First-principles data

Experimentally, NaTiSi2O6 (C2/c) has a bulk modulus of 115.9 GPa (single crystal, high-pressure single-crystal X-ray diffraction). r2SCAN gives NaTiSi₂O₆ pyroxene [C2/c] a K0 of 113 GPa.
r2SCAN with the RPA's correction gives the V_N⁰ defect in ZrMo₃N₆ (zirconium molybdenum nitride) [P6₃/mcm] a RPA-corrected nitrogen vacancy formation energy of 0.13 eV.
r2SCAN predicts that MnCu₃As₂ (manganese copper arsenide) [P4/nmm] has a cell volume per atom of 14.5 Å^3/atom.
r2SCAN gives a (001)-oriented surface of Nb₃Re₂Sb₂ (niobium rhenium antimonide) [I4/mmm] a vacuum work function of 4.57 eV.
r2SCAN gives a (201)-oriented surface of Cu₆Al₁₉Se₃₂ (copper aluminum selenide) [P4̄] an adsorption energy E_ads of F at the r2SCAN level of -2.06 eV.
r2SCAN+rVV10 predicts that Rb₂Mg₂BrCl₅ [P4/mmm] has a self-trapping energy for holes of 0.25 eV and a self-trapped hole (STH) level above Ev of 1.19 eV.
As measured, Zn2GeO4 (R-3) has a density of 4.823 g/cm³. r2SCAN+rVV10 gives zinc orthogermanate [I4̄2d] (nonmagnetic calculation) a ρ_calc of 5.33 g/cm³ and a cohesive energy of 4.46 eV per atom.
HSE06 gives C₄H [P3̄m1] a calculated minimum vertical gap between the valence and conduction bands of 4.88 eV.
r2SCAN gives Ti2Cu2GeSi [P4/nmm] a K0 of 152 GPa.
r2SCAN predicts that Pt8Zn [I4/mmm] has a surface energy γ of the lowest-energy face in its most stable termination of 1.58 J m-2 and a WF of the most easily formed facet in its most stable termination of 5.71 eV.
r2SCAN predicts that ScHf₇W₄C₁₂ (scandium hafnium tungsten carbide) [Pm] has a calculated band gap of 0.00 eV.
Measurements on SiO2 (phase not stated) find a mean surface energy of 0.287 J/m². r2SCAN gives the (01-12) surface of SiO2 [R-3c] (remark: may be polar) an E_surf of 1.67 J m-2.
r2SCAN+rVV10 predicts that a (0001)-oriented surface of FrNb₃O₆ (francium niobium oxide) [R3̄] (remark: may be polar) has an E_surf of 0.69 J m-2.
Measurements on SrO2 (I4/mmm) find a volume of 13.76 Å³/atom (diffraction). r2SCAN+U+rVV10 predicts that strontium dioxide [P2/c] has a cell volume per atom of 14.3 Å^3/atom.
r2SCAN gives intermetallic Nb₃Cd [C2/m] a ρ_calc of 8.72 g/cm³, an E_compound − E_competing phases of 28 meV/atom, a cohesive energy of 5.06 eV per atom and a DOS at EF of 1.03 per eV per atom.
r2SCAN+rVV10 predicts that La₅Te₃ (lanthanum telluride) [P6₃/mcm] has a magnetization M of 0.00 μB per atom.